Calculations on RbSrH2F (space group P4/mmm) with r²SCAN yield an average volume per atom of 21.7 Å^3/atom. Calculations on intermetallic PdAuZn (space group Cm) (under biaxial strain of -0.75% in the (001) plane) with DFT-LDA yield an average volume per atom of 14.4 Å^3/atom. With SevenNet-l3i5 (machine-learned potential), we obtain for intermetallic VCu3 (space group Fm-3m) an average volume per atom of 12.5 Å^3/atom. With r2SCAN+D3(BJ)-ATM, we obtain for BaCF (space group C2/m) (under biaxial strain of +2.4% in the (001) plane) an average volume per atom of 21.8 Å^3/atom. With r2SCAN+rVV10+SOC, we obtain for MgSbO2F (space group P21/m) (-2% [001] uniaxial strain) an average volume per atom of 13.0 Å^3/atom. Calculations on fergusonite LuNbO4 (+0.8% [100] uniaxial strain) with r²SCAN yield an average volume per atom of 11.9 Å^3/atom. Calculations on L21 TiCu2Al (under biaxial strain of +0.8% in the (001) plane) with HISS yield an average volume per atom of 13.5 Å^3/atom. Experiment gives unstrained TiCu2Al (Fm-3m) a volume of 13.66 Å³/atom (diffraction). With r2SCAN+SOC, we obtain for La2YFe3Si6 (space group C2/m) an average volume per atom of 17.5 Å^3/atom.